Q: What does DFT-PBEsol give for trigonal tantalum heminitride (Ta₂N) (space group P3̄m1) (-2.4% uniaxial strain along [0001])?
A: The lattice constant a is 3.110 Å, the lattice constant c is 4.705 Å, the density is 15.83 g/cm³, the mean distance to the nearest neighbour is 2.152 Å, the shortest distance from Ta to its first shell of neighbours is 2.152 Å and the longest distance from Ta to its first shell of neighbours is 2.152 Å.
As measured, unstrained Ta2N (Mo2C type, pseudohexagonal, P-3m1) has a = 3.048, c = 4.918 Å. As measured, unstrained Ta2N (P63/mmc) has a density of 15.6 g/cm³ (300 K, bulk material).

Task: estimate the DFT (LDA) result for CuZnO2 (space group P-4m2).
Answer: lattice constant a 3.172 Å, lattice constant c 8.782 Å, density 6.048 g/cm³, mean distance to the nearest neighbour 1.923 Å, shortest distance from O to its first shell of neighbours 1.899 Å and longest distance from O to its first shell of neighbours 1.950 Å

Q: What does DFT-PBEsol give for CsCl-type RuTi?
A: The lattice constant a is 3.045 Å, the density is 8.763 g/cm³, the mean distance to the nearest neighbour is 2.637 Å, the shortest distance from Ti to its first shell of neighbours is 2.637 Å and the longest distance from Ti to its first shell of neighbours is 2.637 Å.
When RuTi (Pm-3m) is measured, a = 3.06 Å (CsCl type).

Task: estimate the rigid-ion Morse (force field) result for cubic perovskite strontium titanium oxide (+1.5% uniaxial strain along [111], other dimensions held).
Answer: lowest optical phonon at the zone centre (negative if imaginary) 156.1 cm⁻¹

Task: estimate the HSE06@PBE result for monoclinic ordered Ga₁.₅Al₀.₅O₃ (space group Cm).
Answer: calculated smallest direct gap 4.295 eV
In experiments on Ga1.5Al0.5O3 (alloy, monoclinic beta, C2/m), the band gap is 5.15 eV (film, XPS energy loss onset).

Q: What does DFT-PBE give for cubic perovskite RbZnF3 (space group Pm-3m) (+1.5% biaxial strain in the (111) plane)?
A: The lowest optical phonon at the zone centre (negative if imaginary) is 103.3 cm⁻¹, the mean electronic relative permittivity is 2.498, the long-wavelength refractive index (mean over directions) is 1.580 and the birefringence (extraordinary less ordinary index) is -0.004.
Experiment gives unstrained RbZnF3 (Pm-3m) a refractive index of 1.508 (powder, at 589 nm, grain immersion).

Q: What does DFT-r2SCAN give for tetragonal zirconium silicon sulfide (ZrSiS) (space group P4/nmm) (+1% biaxial strain in the (001) plane) (remark: without LO-TO splitting)?
A: The highest zone-center phonon is 341 cm-1.
Measurements on unstrained ZrSiS (tetragonal PbFCl-type, P4/nmm) find a highest zone-centre phonon of 347 cm⁻¹ (single crystal, 300 K, Raman spectroscopy).

Task: estimate the DFT-PBE result for monoclinic PtTiS₂Se₂ (space group Pm) (remark: doubtful: it includes the strain energy of another functional's geometry).
Answer: formation energy -0.8 eV/atom

Q: What does GFN1-xTB (tight binding) give for monoclinic AlGa₅SbAs₅ (space group Pm)?
A: The elastic Debye temperature is 266.4 K.

Q: What does HSE06@PBE give for orthorhombic NaH₂OCl (space group Cmcm) (at 4.5 GPa)?
A: The calculated band gap is 7.1 eV.

Q: What does DFT-r2SCAN give for orthorhombic W₂VTiN₂ (space group C222₁)?
A: The density is 11.88 g/cm³, the mean distance to the nearest neighbour is 2.076 Å, the lattice constant a is 5.965 Å, the lattice constant b is 7.773 Å and the lattice constant c is 5.965 Å.

Q: What does DFT-PBEsol give for a sheet of NbOBrI (-0.75% biaxial strain in its plane)?
A: The calculated smallest direct gap is 0.845 eV.